According to DFT-r2SCAN, CaTlSbBr5Cl (P1, #1) has a mean atomic volume of 36.5 Å^3/atom.
According to SevenNet-l3i5 (machine-learned potential), B31 NiSi has a mean atomic volume of 12.2 Å^3/atom. In experiments on it, the volume is 12.09 Å³/atom (diffraction).
According to DFT-r2SCAN, LiRh2Si (Fm-3m, #225) has a mean atomic volume of 11.8 Å^3/atom.
At the SOGGA level, Mg2CaBN3 (P63/mmc) (-1.5% biaxial strain in the (0001) plane) shows a mean atomic volume of 13.8 Å^3/atom.
According to r2SCAN+SOC, Ti2SiGe (P2/m, #10) has a mean atomic volume of 15.2 Å^3/atom.
At the r2SCAN+rVV10 level, trigonal Se (P3121, #152) (-3% equibiaxial strain in (0001)) shows a mean atomic volume of 25.7 Å^3/atom. Experimentally, unstrained Se (P3121) has a volume of 27.26 Å³/atom (diffraction).
According to DFT-r2SCAN, BaCu4As2 (Cmmm, #65) (P = 20 GPa) has a mean atomic volume of 15.3 Å^3/atom. Measurements on BaCu4As2 (R-3m) at ambient pressure find a volume of 18.09 Å³/atom (diffraction).
According to DFT-r2SCAN, MgHg5ZnTe7 (R3m, #160) has a mean atomic volume of 34.2 Å^3/atom.
According to DFT-PBEsol, CdB2GeO6 (R-3, #148) has a mean atomic volume of 9.7 Å^3/atom.
At the DFT-r2SCAN level, WO3 (Pbcm, #57) (-1.5% strain applied along the [100] axis) shows a mean atomic volume of 13.9 Å^3/atom. Experiment gives unstrained WO3 (P21/c) a volume of 13.22 Å³/atom (diffraction).
According to DFT-PBEsol, Sr3CaN2Cl2 (R-3m) has a mean atomic volume of 21.3 Å^3/atom.
At the DFT-r2SCAN level, LiCuGa2Se4 (I-42m, #121) (+1% strain applied along the [100] axis) shows a mean atomic volume of 22.4 Å^3/atom.
At the r2SCAN+D3(BJ) level, BeCdSSe (Pmc21) shows a mean atomic volume of 20.5 Å^3/atom.
According to TM, BeZn2SeTe2 (P3m1) has a mean atomic volume of 24.0 Å^3/atom.
According to r2SCAN+D3(BJ), HfZrS3Se (Pm) has a mean atomic volume of 23.3 Å^3/atom.
At the DFT-r2SCAN level, AgFeI4 (I-4, #82) (remark: not the ground state) shows a mean atomic volume of 40.3 Å^3/atom.